Relaxed structures from a DFT study of W on Al's site in MgAl2O4 (Fd-3m)

They can include metastable forms and reference structures, such as a clean host or a free molecule. Learned potentials proposed many of the starting structures, and made any amorphous part.

A periodic cell (Al51Mg26O104W, charge +2, atomic moments summing to 1 μB), relaxed in r2SCAN:
182
Lattice="12.1271 4.0424 0 4.0424 0 12.1271 0 -12.1271 4.0424" pbc="T T T"
Mg 9.101 1.005 1.006
O 1.906 -2.135 1.91
O 9.996 -2.127 1.916
O 4.139 0.086 1.896
O 12.234 0.114 1.922
Al 2.021 -4.037 2.023
Al 8.085 -2.018 2.02
Al 6.067 -0.018 2.014
Al 12.122 2.023 2.025
O 3.934 -4.149 2.132
O 6.174 -1.915 2.128
O 7.971 -0.102 2.131
O 10.205 2.134 2.134
Mg 7.08 -5.045 3.023
Mg 3.036 -1.044 3.026
Mg 11.113 -1.007 3.04
O 6.174 -8.207 3.934
O 3.928 -5.95 3.931
O 12.012 -5.95 3.934
O 2.133 -4.154 3.943
O 10.205 -4.152 3.932
O 7.972 -1.912 3.931
O 6.173 -0.111 3.923
O 12.007 2.127 3.934
Al 8.087 -8.088 4.037
Al 2.02 -6.054 4.024
Al 10.096 -6.065 4.039
Al 4.045 -4.037 4.037
Al 12.099 -4.04 4.018
Al 6.068 -2.026 4.039
Al 8.087 -0.009 4.044
Al 10.103 2.014 4.044
O 4.139 -10.231 4.129
O 1.903 -7.986 4.116
O 1.902 0.075 4.141
O 9.992 -7.971 4.154
O 8.179 -6.174 4.158
O 5.957 -3.941 4.158
O 4.159 -2.134 4.156
O 12.243 -2.134 4.155
O 9.991 0.11 4.158
O 8.189 1.91 4.165
Mg 0.994 -11.132 5.039
Mg 5.091 -7.037 5.001
Mg 13.131 1.014 5.047
Mg 9.088 -3.03 5.052
Mg 5.088 0.959 5.091
O 12.232 -3.943 5.948
Al 4.032 -10.187 5.983
O 5.923 -10.218 5.953
Al 1.957 -8.101 5.954
O 8.188 -7.966 5.954
O 1.93 -6.215 5.959
O 9.989 -6.175 5.953
O 4.163 -3.931 5.954
O 5.955 -2.123 5.953
O 8.184 0.115 5.956
O 9.996 1.913 5.957
O 3.928 -8.23 6.096
Al 10.105 -8.086 6.061
Al 8.091 -6.061 6.059
Al 6.068 -4.021 6.058
Al 4.042 -2.021 6.064
Al 12.115 -2.016 6.057
Al 10.106 0 6.064
Al 8.096 2.016 6.07
Al 14.143 4.021 6.07
O 2.123 -9.98 6.189
O 12.014 -8.192 6.181
O 6.155 -5.959 6.217
O 7.971 -4.157 6.178
O 2.129 -1.92 6.175
O 10.215 -1.913 6.171
O 3.922 -0.111 6.174
O 12.028 -0.115 6.171
Mg 7.132 -9.156 7.017
Mg 2.997 -5.002 7.037
Mg 11.099 -5.056 7.068
Mg 7.08 -1.014 7.08
O 3.927 -10.074 7.939
O 2.129 -8.17 7.999
O 10.205 -8.198 7.976
O 7.98 -5.95 7.986
O 6.182 -4.117 7.987
O 3.925 -1.909 7.972
O 12.023 -1.91 7.963
O 10.22 -0.109 7.969
Al 1.957 -10.215 8.068
W 4.042 -8.085 8.084
Al 12.1 -8.109 8.089
Al 6.128 -5.955 8.103
Al 8.11 -4.018 8.082
Al 10.108 -2.014 8.084
Al 4.038 -0.005 8.091
Al 12.124 0.009 8.083
Al 14.144 2.027 8.089
O 5.956 -8.001 8.171
O 12.232 -6.177 8.183
O 4.158 -6.096 8.231
O 10.005 -3.929 8.194
O 8.204 -2.127 8.194
O 5.951 0.111 8.185
O 14.039 0.111 8.204
O 12.239 1.912 8.196
Mg 9.111 -7.071 9.102
Mg 5.049 -2.998 9.102
Mg 9.098 1.008 9.088
Mg 13.08 -2.972 9.152
O 12.241 -7.97 9.992
O 5.961 -6.191 9.982
O 14.056 -6.169 9.953
O 8.197 -3.935 9.989
O 10.006 -2.133 9.993
O 4.15 0.106 9.996
O 12.241 0.102 9.996
O 14.038 1.916 9.999
O 4.156 -7.94 10.074
Al 12.12 -6.066 10.11
Al 10.106 -4.041 10.109
Al 8.089 -2.022 10.103
Al 6.062 -0.005 10.105
Al 14.146 0.019 10.113
Al 12.126 2.018 10.107
O 6.155 -9.955 10.212
O 7.979 -8.185 10.222
Al 6.127 -8.07 10.216
Al 4.053 -5.982 10.187
O 10.222 -5.952 10.217
O 12.023 -4.161 10.215
O 3.946 -4.128 10.231
O 6.178 -1.907 10.218
O 14.289 -1.909 10.216
O 7.977 -0.114 10.206
O 10.216 2.127 10.211
Mg 11.123 -9.097 11.117
Mg 7.089 -5.037 11.131
Mg 11.111 -1.005 11.121
Mg 15.155 3.036 11.121
Mg 2.994 -9.133 11.168
O 7.969 -9.993 12.015
O 14.254 -8.186 12.012
O 12.032 -5.952 12.012
O 3.945 -5.938 12.041
O 10.22 -4.155 12.015
O 7.977 -1.921 12.01
O 6.177 -0.11 12.017
O 14.262 -0.11 12.016
O 12.013 2.126 12.025
Al 6.064 -10.115 12.146
O 6.181 -8.184 12.054
Al 10.115 -6.062 12.131
Al 12.124 -4.039 12.132
Al 6.064 -2.021 12.128
Al 14.145 -2.011 12.145
Al 8.087 -0.026 12.101
Al 10.109 2.011 12.109
O 4.157 -10.219 12.239
Al 8.111 -8.087 12.152
O 10.006 -7.975 12.237
O 8.199 -6.177 12.236
Al 4.04 -4.016 12.153
O 5.949 -3.931 12.238
O 14.038 -3.92 12.236
O 4.15 -2.121 12.245
O 12.241 -2.126 12.229
O 9.992 0.11 12.238
Mg 13.13 -7.081 13.146
Mg 9.099 -3.036 13.134
Mg 5.048 -7.066 13.169
O 5.947 -10.223 14.039
O 8.206 -7.971 14.043
O 10.002 -6.174 14.041
O 12.237 -3.926 14.033
Al 10.116 -8.086 14.148
Al 8.092 -6.056 14.144
Al 14.138 -4.041 14.149
Al 4.034 -10.113 14.153
O 3.92 -8.198 14.254
O 12.017 -8.2 14.263
O 14.252 -5.953 14.256
O 6.179 -5.946 14.259
Mg 7.079 -9.103 15.128

A periodic cell (Al23Mg12O48W, charge +3), relaxed in HSE06:
84
Lattice="-8.0847 -4.0424 4.0424 -4.0424 4.0424 8.0847 -4.0424 8.0847 -4.0424" pbc="T T T"
O -5.907 6.164 -1.92
Al -4.038 6.156 -1.929
O -9.99 3.947 -0.09
O -4.141 6.169 -0.089
O -5.945 7.958 -0.116
Al -2.02 2.018 0.017
Al -8.064 4.042 -0.019
Al -6.061 6.063 0
O -3.92 1.91 0.113
O -6.178 4.168 0.116
O -7.982 5.958 0.089
Mg -7.012 9.16 0.933
Mg -7.04 0.997 1.016
Mg -11.118 5.091 1.007
O -3.919 0.104 1.906
O -10.255 1.864 1.869
O -2.131 1.91 1.915
O -7.992 4.136 1.907
Al -8.085 5.969 1.929
O -6.216 5.962 1.92
Al -2.027 0.017 2.012
Al -4.04 2.021 2.021
Al -6.053 4.024 2.03
O -8.186 -0.095 2.128
Al -10.016 -0.009 2.11
O -5.949 2.132 2.127
O -12.215 3.948 2.135
O -4.162 3.938 2.137
O -8.154 8.015 2.139
O -9.952 6.222 2.173
Mg -5.056 -0.998 3
Mg -9.09 2.992 3.035
Mg -4.974 7.011 2.972
O -8.199 -1.895 3.927
O -9.997 -0.096 3.94
O -4.161 2.133 3.929
O -5.956 3.926 3.933
Al -8.083 0 4.042
Al -6.061 2.024 4.025
Al -4.038 4.042 4.04
Al -10.197 5.97 4.039
O -8.161 6.182 3.961
O -9.985 8.014 3.969
W -8.083 8.086 4.04
O -6.169 0.095 4.145
Al -12.143 4.042 4.06
O -10.217 4.137 4.132
O -12.036 5.958 4.143
O -6.179 8.159 4.114
O -8.004 9.988 4.123
O -7.967 1.895 4.158
Mg -11.11 0.998 5.085
Mg -7.017 4.992 5.108
Mg -11.191 9.159 5.112
O -12.008 4.169 5.946
O -10.204 5.963 5.908
O -8.008 8.157 5.945
Al -6.152 0.009 5.974
O -7.981 0.095 5.957
O -6.164 1.873 5.961
O -3.931 4.159 5.958
Al -8.101 2.024 6.064
Al -10.095 4.025 6.071
Al -12.125 6.064 6.063
O -9.998 2.132 6.175
O -8.192 3.926 6.169
O -14.045 6.165 6.218
O -5.959 6.211 6.166
O -12.241 7.959 6.18
Mg -5.106 3.093 7.019
Mg -9.126 -0.997 7.069
Mg -9.152 7.011 7.15
O -8.196 2.133 7.964
O -9.989 3.939 7.963
O -12.213 6.169 7.983
Al -10.104 2.021 8.085
Al -8.085 4.042 8.087
Al -14.052 6.156 8.087
O -10.219 0.104 8.206
O -12.012 1.91 8.205
O -6.168 4.159 8.194
O -10.21 1.911 9.994
Al -10.113 0.018 10.098
Al -12.108 2.019 10.105

A periodic cell (Al23Mg12O48W, charge +2, net moment 1 μB), relaxed in HSE06:
84
Lattice="-8.0847 -4.0424 4.0424 -4.0424 4.0424 8.0847 -4.0424 8.0847 -4.0424" pbc="T T T"
Al -4.029 6.138 -1.946
O -5.924 6.176 -1.911
O -9.986 3.961 -0.103
O -4.146 6.183 -0.082
O -5.951 7.968 -0.108
Al -2.02 2.017 0.014
Al -8.064 4.043 -0.02
Al -6.062 6.064 0
O -3.921 1.909 0.115
O -6.172 4.159 0.107
O -7.977 5.945 0.082
Mg -7.055 1.004 1.012
Mg -11.131 5.073 1.004
Mg -7.046 9.133 0.961
O -3.922 0.107 1.908
O -10.209 1.888 1.889
O -2.13 1.911 1.916
O -7.985 4.133 1.892
Al -8.094 5.99 1.946
O -6.199 5.951 1.91
Al -2.023 0.013 2.021
Al -4.04 2.021 2.021
Al -6.057 4.03 2.021
O -8.197 -0.098 2.128
Al -10.049 0.009 2.117
O -5.951 2.132 2.126
O -4.159 3.936 2.134
O -8.192 7.941 2.064
O -12.223 3.952 2.15
O -9.999 6.197 2.153
Mg -5.052 -1.007 3.005
Mg -9.077 3.011 3.038
Mg -4.993 7.02 2.978
O -8.201 -1.901 3.922
O -4.16 2.134 3.927
O -5.955 3.927 3.931
O -8.196 6.107 3.897
O -9.988 -0.098 3.957
Al -8.083 0 4.042
Al -6.06 2.025 4.028
Al -4.041 4.042 4.038
Al -10.163 5.963 4.03
O -9.987 8.003 3.964
W -8.083 8.084 4.042
O -6.177 0.098 4.127
Al -12.144 4.042 4.062
O -10.222 4.124 4.145
O -6.178 8.166 4.121
O -7.964 1.901 4.162
O -12.024 5.955 4.152
O -7.969 10.063 4.187
Mg -11.114 1.007 5.079
Mg -7.042 5.011 5.084
Mg -11.172 9.149 5.106
O -10.197 5.959 5.917
Al -6.116 -0.009 5.967
O -7.968 0.098 5.957
O -6.154 1.875 5.959
O -12.009 4.168 5.956
O -3.936 4.162 5.952
O -7.973 8.229 6.02
Al -8.087 2.02 6.068
Al -10.094 4.029 6.073
Al -12.125 6.064 6.063
O -9.993 2.13 6.18
O -8.187 3.923 6.175
O -14.053 6.168 6.209
O -5.969 6.21 6.167
O -12.241 7.959 6.17
Mg -5.08 3.073 7.043
Mg -9.11 -1.004 7.072
Mg -9.119 7.037 7.123
O -8.193 2.131 7.969
O -9.989 3.937 7.969
O -12.226 6.172 7.975
Al -10.104 2.021 8.084
Al -8.082 4.043 8.089
Al -14.087 6.164 8.097
O -10.219 0.105 8.2
O -12.015 1.911 8.2
O -6.167 4.158 8.196
O -10.215 1.912 9.989
Al -10.114 0.014 10.096
Al -12.121 2.023 10.101

A periodic cell (Al23Mg12O48W, charge +1, net moment 2 μB), relaxed in HSE06 with forces of up to 0.13 eV/Å left:
84
Lattice="-8.0847 -4.0424 4.0424 -4.0424 4.0424 8.0847 -4.0424 8.0847 -4.0424" pbc="T T T"
Al -4.017 6.143 -1.964
O -5.931 6.178 -1.919
O -9.966 3.963 -0.112
O -4.155 6.188 -0.084
O -5.964 7.967 -0.107
Al -2.024 2.023 0.002
Al -8.057 4.042 -0.026
Al -6.061 6.064 0
O -3.926 1.911 0.11
O -6.159 4.161 0.106
O -7.968 5.939 0.084
Mg -7.059 1.012 1.01
Mg -11.138 5.046 0.987
Mg -7.053 9.123 0.981
O -3.928 0.108 1.908
O -10.19 1.916 1.935
O -2.135 1.912 1.911
O -7.971 4.122 1.883
O -6.192 5.949 1.918
Al -2.025 0.008 2.021
Al -4.04 2.021 2.021
Al -6.055 4.035 2.021
Al -8.106 5.985 1.964
O -8.179 -0.101 2.138
Al -10.043 0.028 2.081
O -5.946 2.131 2.131
O -4.153 3.934 2.134
O -10.018 6.169 2.107
O -8.197 7.919 2.051
O -12.237 3.963 2.159
Mg -5.05 -1.012 3.019
Mg -5.022 7.047 3.013
Mg -9.07 3.039 3.055
O -8.206 -1.909 3.919
O -9.987 -0.101 3.946
O -4.154 2.132 3.931
O -5.951 3.925 3.936
O -8.251 6.037 3.874
O -10.074 7.919 3.927
Al -8.083 0 4.042
Al -6.057 2.02 4.04
Al -4.04 4.043 4.042
Al -10.161 5.985 4.019
W -8.084 8.083 4.041
O -6.179 0.101 4.139
Al -12.151 4.042 4.068
O -7.96 1.909 4.165
O -10.242 4.122 4.154
O -12.041 5.939 4.157
O -6.092 8.251 4.157
O -7.914 10.132 4.211
Mg -11.115 1.012 5.066
Mg -7.061 5.03 5.063
Mg -11.143 9.123 5.072
O -7.986 0.101 5.946
O -10.206 5.949 5.932
Al -6.122 -0.028 6.003
O -6.156 1.874 5.969
O -12.018 4.161 5.966
O -3.934 4.16 5.953
O -7.968 8.251 6.033
Al -8.085 2.02 6.068
Al -10.103 4.035 6.07
Al -12.125 6.064 6.063
O -9.993 2.131 6.179
O -8.189 3.925 6.174
O -14.044 6.178 6.194
O -5.967 6.21 6.158
O -12.232 7.967 6.161
Mg -9.106 -1.012 7.074
Mg -5.061 3.054 7.064
Mg -9.112 7.047 7.102
O -8.193 2.132 7.97
O -9.99 3.934 7.972
O -12.209 6.188 7.97
Al -10.104 2.021 8.085
Al -8.083 4.043 8.085
Al -14.089 6.143 8.108
O -10.217 0.108 8.197
O -12.014 1.911 8.199
O -6.172 4.16 8.191
O -10.214 1.912 9.99
Al -10.104 0.008 10.099
Al -12.123 2.022 10.101

A periodic cell (Al23Mg12O48W, net moment 3 μB), relaxed in HSE06 with forces of up to 0.11 eV/Å left:
84
Lattice="-8.0847 -4.0424 4.0424 -4.0424 4.0424 8.0847 -4.0424 8.0847 -4.0424" pbc="T T T"
Al -4.001 6.122 -1.96
Al -6.067 8.084 -2.017
O -5.932 6.171 -1.916
O -9.955 3.958 -0.124
O -4.16 6.2 -0.069
O -5.975 7.967 -0.104
Al -2.02 2.022 0
Al -8.051 4.043 -0.032
Al -6.061 6.064 0
O -3.928 1.909 0.11
O -6.148 4.16 0.104
O -7.963 5.927 0.068
Mg -7.069 1.014 1.013
Mg -11.147 5.008 0.978
Mg -7.077 9.101 1.008
O -3.932 0.107 1.91
O -2.136 1.908 1.911
O -7.959 4.127 1.872
O -6.191 5.956 1.915
O -10.168 1.961 1.957
Al -4.04 2.021 2.021
Al -6.056 4.043 2.016
Al -8.122 6.005 1.959
O -8.268 7.896 1.97
Al -10.049 0.044 2.076
O -5.945 2.134 2.131
O -4.148 3.935 2.132
O -10.04 6.124 2.085
O -8.166 -0.107 2.155
O -12.249 3.958 2.17
Mg -5.054 -1.014 3.028
Mg -5.048 7.068 3.036
Mg -9.061 3.076 3.064
O -8.202 -1.924 3.923
O -4.153 2.133 3.932
O -5.95 3.932 3.933
O -8.269 6.009 3.856
O -10.155 7.896 3.857
O -9.97 -0.107 3.959
Al -8.083 0 4.042
Al -6.061 2.021 4.042
Al -4.04 4.042 4.041
Al -10.166 6.005 4.003
W -8.081 8.086 4.043
O -6.195 0.107 4.125
Al -12.157 4.042 4.074
O -7.963 1.924 4.162
O -10.253 4.127 4.166
O -12.057 5.927 4.162
O -6.01 8.273 4.227
O -7.897 10.161 4.228
Mg -11.116 9.101 5.048
Mg -11.111 1.014 5.056
Mg -7.069 5.048 5.056
O -8 0.107 5.929
O -10.209 5.956 5.934
Al -6.117 -0.044 6.008
O -6.166 1.89 5.959
O -12.021 4.16 5.977
O -3.931 4.153 5.951
Al -8.083 2.021 6.064
Al -10.108 4.043 6.069
Al -12.125 6.063 6.063
O -12.229 7.967 6.15
Al -14.142 8.084 6.058
O -7.897 8.273 6.115
O -9.994 2.134 6.18
O -8.192 3.932 6.175
O -14.041 6.171 6.193
O -5.957 6.195 6.168
Mg -9.096 -1.014 7.071
Mg -5.054 3.037 7.071
Mg -9.089 7.068 7.076
O -8.193 2.133 7.972
O -9.993 3.935 7.976
O -12.193 6.2 7.965
Al -10.104 2.021 8.084
Al -8.084 4.042 8.085
Al -14.085 6.122 8.124
O -10.215 0.107 8.193
O -12.015 1.909 8.197
O -6.174 4.153 8.194
O -10.214 1.908 9.989
Al -12.125 2.021 10.105

A periodic cell (Al23Mg12O48W, charge -1, net moment 2 μB), relaxed in HSE06:
84
Lattice="-8.0847 -4.0424 4.0424 -4.0424 4.0424 8.0847 -4.0424 8.0847 -4.0424" pbc="T T T"
Al -6.071 8.081 -2.007
Al -3.977 6.136 -1.948
O -5.938 6.183 -1.909
O -9.93 3.972 -0.14
Al -8.031 4.04 -0.054
O -5.997 7.973 -0.09
Al -2.014 2.017 -0.003
O -7.954 5.913 0.047
Al -6.062 6.062 -0.002
O -4.171 6.214 -0.049
O -3.926 1.91 0.103
O -6.128 4.153 0.086
Mg -7.078 1.018 1.012
Mg -11.165 4.967 0.96
Mg -7.103 9.089 1.055
O -7.944 4.109 1.841
O -3.938 0.112 1.907
O -2.139 1.908 1.911
O -6.187 5.942 1.905
Al -8.146 5.989 1.945
O -8.293 7.838 1.925
O -10.128 1.992 1.994
Al -4.04 2.022 2.021
Al -6.053 4.046 2.005
O -10.081 6.098 2.046
Al -10.051 0.062 2.075
O -5.941 2.135 2.131
O -4.143 3.933 2.134
O -8.155 -0.112 2.164
O -12.264 3.974 2.196
Mg -5.053 -1.016 3.036
Mg -9.04 3.121 3.084
Mg -5.096 7.078 3.06
O -8.332 5.923 3.788
O -10.196 7.844 3.833
O -8.198 -1.931 3.926
O -4.154 2.134 3.939
O -5.956 3.944 3.932
O -9.959 -0.112 3.971
Al -8.081 0.001 4.044
Al -6.065 2.028 4.047
Al -4.047 4.044 4.048
Al -10.177 5.991 3.98
W -8.078 8.071 4.048
O -6.201 0.115 4.117
Al -12.179 4.042 4.094
O -7.964 1.933 4.161
O -10.283 4.11 4.181
O -12.076 5.915 4.171
O -5.962 8.326 4.256
O -7.841 10.226 4.288
Mg -11.113 1.018 5.047
Mg -7.094 5.118 5.032
Mg -11.074 9.09 5.025
O -8.007 0.115 5.924
O -6.175 1.896 5.95
O -10.219 5.942 5.938
Al -6.11 -0.06 6.013
O -3.929 4.143 5.958
O -12.038 4.154 5.996
Al -8.078 2.028 6.06
Al -10.119 4.046 6.072
Al -12.127 6.062 6.063
O -12.216 7.972 6.129
Al -14.133 8.081 6.054
O -9.994 2.135 6.184
O -8.193 3.944 6.169
O -14.034 6.183 6.187
O -5.941 6.189 6.183
O -7.867 8.333 6.168
Mg -9.062 7.079 7.025
Mg -9.089 -1.016 7.071
Mg -5.029 2.978 7.096
O -8.186 2.134 7.971
O -9.991 3.933 7.981
O -12.176 6.212 7.953
Al -10.104 2.022 8.084
Al -8.077 4.044 8.078
Al -14.076 6.135 8.146
O -10.217 0.111 8.187
O -12.022 1.91 8.199
O -6.167 4.143 8.196
O -10.213 1.908 9.985
Al -12.127 2.017 10.111

A periodic cell (Al23Mg12O48W, charge -2, net moment 1 μB), relaxed in HSE06 with forces of up to 0.22 eV/Å left:
84
Lattice="-8.0847 -4.0424 4.0424 -4.0424 4.0424 8.0847 -4.0424 8.0847 -4.0424" pbc="T T T"
Al -3.961 6.152 -1.96
O -5.94 6.186 -1.93
O -3.728 4.356 -1.84
O -9.94 3.978 -0.155
Al -8.016 4.031 -0.088
O -4.193 6.225 -0.059
O -6.025 7.969 -0.106
Al -1.994 2.039 0.015
O -6.108 4.124 0.013
O -7.957 5.909 0.024
Al -6.06 6.035 -0.035
O -3.916 1.931 0.1
Mg -7.092 1.044 0.999
Mg -11.155 4.96 0.971
Mg -7.114 9.074 1.07
O -7.918 4.08 1.776
O -6.175 5.901 1.84
O -3.942 0.127 1.903
O -2.139 1.92 1.919
Al -8.13 5.978 1.935
Al -2.036 0 2.032
Al -4.038 2.036 2.016
O -10.106 2.096 2.02
Al -6.044 4.036 1.966
O -10.103 6.119 2.019
O -8.274 7.829 1.987
Al -10.123 8.018 2.004
Al -9.995 0.12 2.132
O -5.932 2.139 2.134
O -4.138 3.94 2.131
O -8.107 -0.082 2.214
O -12.282 3.979 2.187
Mg -5.055 -1 3.038
Mg -8.998 3.226 3.129
Mg -5.245 7.059 3.125
O -8.424 5.714 3.703
O -4.147 2.15 3.948
O -5.957 3.965 3.934
O -10.149 7.826 3.851
O -8.165 -1.913 3.961
O -9.912 -0.082 4.019
Al -4.059 4.07 4.05
Al -10.191 5.978 4.002
Al -8.044 0.017 4.083
O -6.169 0.143 4.147
Al -6.052 2.057 4.065
Al -12.215 4.032 4.112
O -7.942 1.961 4.185
O -10.351 4.08 4.21
O -12.103 5.908 4.171
W -7.984 7.885 4.152
O -7.857 10.146 4.271
Mg -11.128 1.043 5.033
Mg -7.103 5.258 5.026
Mg -11.055 9.073 5.014
O -7.98 0.142 5.956
O -6.142 1.903 5.985
O -12.115 4.122 6.02
O -3.922 4.158 5.966
O -10.29 5.898 5.956
Al -8.062 2.056 6.075
Al -10.162 4.034 6.084
Al -12.163 6.034 6.068
O -12.233 7.968 6.103
O -9.994 2.137 6.195
O -8.193 3.964 6.171
O -14.058 6.185 6.188
O -5.88 6.205 6.246
Mg -9.003 7.06 6.878
Mg -9.088 -1 7.072
Mg -5.013 3.011 7.115
O -12.188 6.223 7.935
O -8.179 2.149 7.98
O -9.996 3.938 7.99
Al -10.11 2.035 8.089
Al -8.077 4.07 8.068
O -10.224 0.126 8.186
O -12.027 1.93 8.211
O -6.161 4.159 8.205
Al -14.088 6.15 8.167
O -13.972 4.353 8.396
O -10.208 1.919 9.988
Al -10.095 -0.001 10.092
Al -12.111 2.038 10.134

A periodic cell (Al23Mg12O48W, charge -3), relaxed in HSE06 with forces of up to 0.10 eV/Å left:
84
Lattice="-8.0847 -4.0424 4.0424 -4.0424 4.0424 8.0847 -4.0424 8.0847 -4.0424" pbc="T T T"
Al -3.942 6.168 -1.952
Al -6.081 8.085 -2
O -5.939 6.203 -1.922
O -3.676 4.411 -1.757
O -9.933 3.985 -0.17
Al -8.002 4.034 -0.101
O -6.039 7.978 -0.101
Al -1.978 2.026 0.03
O -6.094 4.125 -0.007
O -7.951 5.91 0.01
Al -6.056 6.035 -0.041
O -4.2 6.247 -0.044
O -3.911 1.93 0.096
Mg -7.107 1.041 0.996
Mg -11.144 4.937 0.979
Mg -7.123 9.07 1.087
O -7.903 4.081 1.753
O -6.174 5.895 1.822
O -3.946 0.13 1.902
O -2.136 1.921 1.927
Al -6.041 4.038 1.95
Al -8.128 5.994 1.928
Al -4.04 2.039 2.006
O -10.105 2.177 2.015
O -10.096 6.113 1.988
O -8.3 7.837 1.971
Al -10.127 8.011 1.985
Al -10.01 0.049 2.113
O -5.933 2.139 2.124
O -4.133 3.94 2.122
O -8.099 -0.101 2.215
O -12.291 3.993 2.198
Mg -5.055 -0.999 3.039
Mg -8.99 3.285 3.137
Mg -5.318 7.059 3.154
O -8.452 5.663 3.67
O -10.211 7.814 3.791
O -4.149 2.153 3.943
O -5.959 3.972 3.925
O -8.138 -1.921 3.978
O -9.895 -0.105 4.025
Al -4.065 4.074 4.045
Al -10.187 5.993 4.037
Al -8.044 0.019 4.073
O -6.175 0.156 4.128
Al -6.059 2.07 4.059
Al -12.228 4.038 4.13
O -7.948 1.974 4.172
O -10.37 4.079 4.232
O -12.116 5.902 4.184
W -7.992 7.838 4.204
O -7.863 10.138 4.273
Mg -11.129 1.034 4.999
Mg -7.119 5.34 5.034
Mg -11.002 9.05 5.019
O -7.99 0.152 5.934
O -6.146 1.915 5.972
O -12.145 4.109 6.039
O -3.909 4.143 5.965
O -10.328 5.868 5.985
Al -14.128 8.074 6.044
Al -8.061 2.06 6.069
Al -10.182 4.021 6.095
Al -12.178 6.019 6.083
O -12.228 7.965 6.092
O -9.999 2.126 6.194
O -8.201 3.96 6.173
O -14.062 6.185 6.192
O -5.833 6.156 6.284
Mg -8.981 7.07 6.782
Mg -9.067 -0.996 7.071
Mg -5.013 3.003 7.115
O -12.186 6.235 7.938
O -8.171 2.14 7.982
O -9.999 3.925 8
Al -10.107 2.026 8.087
Al -8.076 4.07 8.063
O -10.221 0.121 8.179
O -12.026 1.927 8.214
O -6.157 4.149 8.217
Al -14.087 6.164 8.194
O -13.934 4.391 8.429
O -10.198 1.911 9.986
Al -12.091 2.021 10.146

A periodic cell (Al23Mg12O48W, charge +3), relaxed in DD-RSH-CAM:
84
Lattice="-8.0847 -4.0424 4.0424 -4.0424 4.0424 8.0847 -4.0424 8.0847 -4.0424" pbc="T T T"
O -5.905 6.17 -1.915
Al -4.04 6.159 -1.927
O -9.986 3.942 -0.094
O -4.144 6.173 -0.095
O -5.941 7.957 -0.12
Al -2.021 2.018 0.018
Al -8.063 4.042 -0.019
Al -6.061 6.063 0
O -3.918 1.906 0.117
O -6.182 4.17 0.119
O -7.978 5.954 0.095
Mg -7.009 9.163 0.931
Mg -7.04 0.998 1.016
Mg -11.12 5.089 1.005
O -3.916 0.107 1.903
O -10.26 1.86 1.864
O -2.135 1.907 1.911
O -7.988 4.141 1.904
Al -8.082 5.966 1.927
O -6.218 5.957 1.915
Al -2.029 0.019 2.011
Al -4.04 2.021 2.021
Al -6.051 4.023 2.031
O -8.19 -0.098 2.132
Al -10.013 -0.011 2.114
O -5.946 2.135 2.131
O -12.219 3.943 2.139
O -4.164 3.935 2.14
O -8.154 8.015 2.15
O -9.947 6.226 2.178
Mg -5.056 -0.998 3
Mg -9.088 2.995 3.037
Mg -4.972 7.007 2.97
O -8.202 -1.891 3.923
O -9.994 -0.098 3.936
O -4.163 2.136 3.925
O -5.951 3.921 3.93
Al -8.083 0 4.042
Al -6.06 2.024 4.024
Al -4.037 4.042 4.039
Al -10.199 5.967 4.042
O -8.16 6.192 3.963
O -9.974 8.014 3.969
W -8.083 8.086 4.04
O -6.172 0.098 4.149
Al -12.144 4.042 4.061
O -10.221 4.142 4.136
O -12.03 5.954 4.146
O -6.19 8.159 4.114
O -8.006 9.978 4.121
O -7.964 1.891 4.161
Mg -11.109 0.998 5.085
Mg -7.013 4.989 5.112
Mg -11.193 9.163 5.115
O -12.005 4.17 5.942
O -10.21 5.957 5.906
O -8.008 8.156 5.934
Al -6.155 0.011 5.971
O -7.977 0.098 5.953
O -6.169 1.87 5.956
O -3.929 4.163 5.953
Al -8.101 2.024 6.065
Al -10.094 4.023 6.073
Al -12.125 6.064 6.063
O -9.994 2.135 6.179
O -8.195 3.921 6.173
O -14.04 6.17 6.22
O -5.954 6.214 6.171
O -12.244 7.957 6.184
Mg -5.11 3.096 7.015
Mg -9.125 -0.998 7.069
Mg -9.155 7.007 7.152
O -8.2 2.136 7.962
O -9.986 3.935 7.96
O -12.219 6.174 7.98
Al -10.104 2.021 8.085
Al -8.086 4.042 8.088
Al -14.05 6.159 8.085
O -10.222 0.107 8.209
O -12.008 1.906 8.207
O -6.172 4.163 8.196
O -10.214 1.908 9.99
Al -10.113 0.02 10.096
Al -12.107 2.019 10.104
